| formula | space group | case | theory | remark | result | experimental value |
|---|---|---|---|---|---|---|
| ordered InAs₀.₂₅P₀.₇₅ | Amm2, No. 38 | - | HSE06 | - | calculated energy gap 1.1 eV | - |
| tricalcium aluminate | I4/mmm, No. 139 | - | r2SCAN+rVV10 | - | bulk modulus B_0 153 GPa | - |
| Ni2In-type MnNiGa | - | - | r2SCAN | - | absorption length at 30.4 nm (TDDFT) 21.8 nm; absorption length at 58.4 nm (TDDFT) 10.9 nm; R(30.4 nm) from TDDFT 0.45 %; R(58.4 nm) from TDDFT 9.5 % | - |
| Dy₃Sc₂S₇ | C2/m, No. 12 | - | r2SCAN | - | average volume per atom 21 Å^3/atom | - |
| MgNiAl₃ (112) | P4/mmm, No. 123 | without spin polarization | r2SCAN | - | work function φ 4.0 eV | - |
| MoFe₂B₄ | Immm, No. 71 | - | r2SCAN | - | max. atomic moment 1.92 μB; saturation magnetisation μ_0M_s 0.00 T; absolute spin polarisation at the Fermi level 0.00 %; min(E_non-FM) − E_FM -85 meV per magnetic atom | - |
| ZnAlON (010) | Pmc2₁, No. 26 | - | r2SCAN+rVV10 | - | surface energy γ 1.9 J m-2 | - |
| orthorhombic bismuth selenide | Pnma, No. 62 | - | AMSET without the carriers' screening of phonons (r2SCAN's bands fitted to HSE06's, with spin-orbit coupling) | - | AMSET-calculated hole mobility μ_h at 900 K 2 cm²/Vs; maximum p-type power factor at 900 K from AMSET 6.6 μW/(cm K²); S (AMSET, p = 10¹⁹ cm⁻³, T = 900 K) 533 uV/K; peak p-type ZT at 900 K with an assumed lattice thermal conductivity 0.48; hole mobility μ_h at 900 K along the second-highest-mobility axis (AMSET) 2 cm²/Vs; hole POP scattering rate at 900 K (undoped crystal) 468.5 per ps | - |
| NiSnF₄ | P-1, No. 2 | - | Boltzmann equation in r2SCAN+U | without scattering by spins | r2SCAN+U Boltzmann-transport phonon thermal conductivity anisotropy factor (highest/lowest direction) at room temperature 1.34; smallest principal value of the lattice thermal conductivity tensor at room temperature from the Boltzmann transport equation with r²SCAN+U 1.18 W/(m K); directionally averaged κ_L at room temperature (BTE, r2SCAN+U) 1.41 W/(m K); average κ_lat (r2SCAN+U, 300 K, grain size 20 nm) 1.14 W/(m K) | - |
| Sc2RhIn | P4/mmm | - | r2SCAN+rVV10 | - | bulk modulus B_0 97 GPa | - |
| In₃PTe₃ | R3m, No. 160 | without spin polarization | r2SCAN | - | ρ 5.35 g/cm^3; cohesion energy 2.88 eV per atom | - |
| Ag₂CdSiS₄ | Pc, No. 7 | - | r2SCAN+rVV10 | - | ρ 4.58 g/cm^3; energy relative to the most stable decomposition products -10 meV atom⁻¹; cohesion energy 3.66 eV per atom | - |
| Ti₃ON | R3c, No. 161 | - | PBEsol | - | ω_ln 32.8 meV; defect-free London length λ_L 80 nm; clean-limit coherence length 39 nm; Fermi-surface variation of the superconducting energy gap Δ 20 %; λ⟨ω²⟩ 964 meV² | - |
| TmCoSi₂ (110) | Cmcm, No. 63 | without spin polarization | r2SCAN | - | work function φ 3.4 eV | - |
| Li₂SiSe₃ | Cc, No. 9 | - | HSE06 | - | calculated energy gap 3.6 eV | - |
| Mg₃GeN₃ | R-3, No. 148 | - | G0W0 with spin-orbit coupling | - | calculated energy gap 3.5 eV | - |
| orthorhombic strontium cerate | - | - | HSE06, with r2SCAN's spin-orbit correction | - | calculated photodiode band gap 4.09 eV | - |
| Mo₃N₂ | R-3m, No. 166 | - | rev-vdW-DF2 | - | ρ 9.36 g/cm^3; energy relative to the most stable decomposition products 8 meV atom⁻¹; D(E_F) 0.55 per eV per atom | - |
| Ti₂PTe₂ | R-3m, No. 166 | - | optB86b-vdW | - | ρ 5.85 g/cm^3; energy relative to the most stable decomposition products -20 meV atom⁻¹; D(E_F) 0.47 per eV per atom | - |
| Ca₅Au₃ (001) | I4/mcm, No. 140 | - | r2SCAN+rVV10 | - | work function φ 3.1 eV | - |
| Ni₃Ge₂ | R-3m, No. 166 | - | r2SCAN | - | average volume per atom 13 Å^3/atom | - |
| Ga₂SbSe₄ | P4/nnc, No. 126 | temperature: 900, bands: hse06, carriers: holes, doping: 19 | perturbation theory (r2SCAN) | - | high-frequency dielectric constant ε_∞ used in the AMSET calculation 8.4 | - |
| rock-salt PbTe | Fm-3m | - | HSE06 | - | calculated E_g^dir 1.18 eV | smallest direct gap = 0.32 eV (rocksalt, 300 K, direct) |
| V8N | P42/mnm | (100) surface | r2SCAN | - | work function φ 4.8 eV | - |
| chalcopyrite BeSnP₂ | - | - | r2SCAN | - | enthalpy of formation -0.3 eV per atom | - |
| TlTcO₃ | Pm-3m, No. 221 | - | r2SCAN | - | ρ 9.42 g/cm^3; energy relative to the most stable decomposition products 116 meV atom⁻¹; cohesion energy 4.65 eV per atom; D(E_F) 0.38 per eV per atom | - |
| Ga₂AlN₃ | Cmc2₁, No. 36 | - | HSE06 | - | calculated energy gap 4.0 eV | Ga2AlN3 (alloy, P63mc): band gap = 4.09 eV (film, photoluminescence peak) |
| half-Heusler ErNiBi | F-43m | - | r2SCAN+rVV10 | - | enthalpy of formation -0.8 eV per atom | - |
| TaW₇ | Im-3m, No. 229 | spin-orbit: if heavy | Ziman's formula (on r2SCAN's electron-phonon coupling, with PBEsol's spin-orbit correction) | - | phonon-limited TCR at room temperature (r2SCAN, including any SOC correction) 0.369 % per K | - |
| alpha-dicalcium silicate (11-20) | P-3m1, No. 164 | - | r2SCAN | - | ionisation energy 3.9 eV | - |
| η-AuSn₄ | Ccce, No. 68 | - | r2SCAN | - | G-modulus 14 GPa; Young's modulus E 40 GPa | AuSn4 (Aea2): Young's modulus = 71.1 GPa (bulk specimen, resonance) |
| eulytine (bismuth orthosilicate) | - | - | HSE06 | - | calculated E_g^dir 5.40 eV | optical gap = 4.35 eV (single crystal, transmission cut-off wavelength) |